Calculated properties

antifluorite Li2S, (110) biaxial strain, ε = +3.6% / r²SCAN / energy relative to the unstrained cell: 10.89 meV/atom / mean in-plane stress, positive in tension: 3.099 GPa
ZnSnO2 (P4/nmm) / rVV10 / volume: 15.7 Å³ per atom
cubic Ba2LaNbO6 (barium lanthanum niobium oxide) (Fm-3m, #225), keeping the Ba2YNbO6 lattice / PBE / bulk modulus: 173 GPa
cubic Co3Mn intermetallic (Pm-3m, #221) / TPSS (remark: doubtful) / net magnetic moment: 0.43 μB per atom [lab value: Co0.75Mn0.25 (alloy, Fm-3m): saturation moment per atom = 0.5 μB (magnetisation)]
trigonal MgZnO2 (magnesium zinc oxide) (P3m1, #156), (0001) biaxial strain, ε = +3% / rigid-ion Morse (force field) / volume: 12.3 Å³ per atom
Ti2Ag (I4/mmm), on the lattice of Zr2Ag / PBEsol / mean distance to the nearest neighbour: 2.968 Å / mean distance from the Ti site to its 12 nearest neighbours: 3.067 Å
CoRuGeSi (Pmn21) / TPSS / density of states within about 0.2 eV of the Fermi level: 0.509 states/eV per atom / spin polarisation near the Fermi level: -16.36 % / largest spin moment on one atom: 0.527 μB
wurtzite CdSe (P63mc) / PBE / volume: 29.9 Å³ per atom [lab value: volume = 28.05 Å³/atom (diffraction)]